First-principles data

formula	symmetry	system	method	result	experiment
TaP	P-6m2	-	LDA	ΔE_f -1.04 eV/atom	-
zinc-blende InP	F-43m	+1.5% biaxial strain in the (111) plane	PBEsol on HSE06 bands with spin–orbit coupling	directionally averaged electron mobility at room temperature 3914 cm2/V·s; mean mobility of electrons parallel to the strained plane at room temperature 3955 cm2/V·s; out-of-plane electron mobility at room temperature under in-plane strain 3832 cm2/V·s; hole mobility at room temperature averaged over x, y and z 292.8 cm2/V·s; mean μ_p within the strained plane at room temperature 116.3 cm2/V·s; μ_h,⊥ (⊥ to strained plane, T = 300 K) 645.6 cm2/V·s	InP (cubic, -43m, F-43m): electron mobility = 4600 cm²/(V s) (300 K, undoped); unstrained InP (F-43m): hole mobility = 200 cm²/(V s) (300 K, handbook's upper value for pure samples)
hexagonal LiPt	P-6m2, no. 187	-	r2SCAN	electron-phonon resistivity at 300 K 4.2 micro-ohm cm	-
AlB2-type HfB2	-	-	PW91	N(E) within ~0.2 eV of E_F 0.096 states/eV per atom	-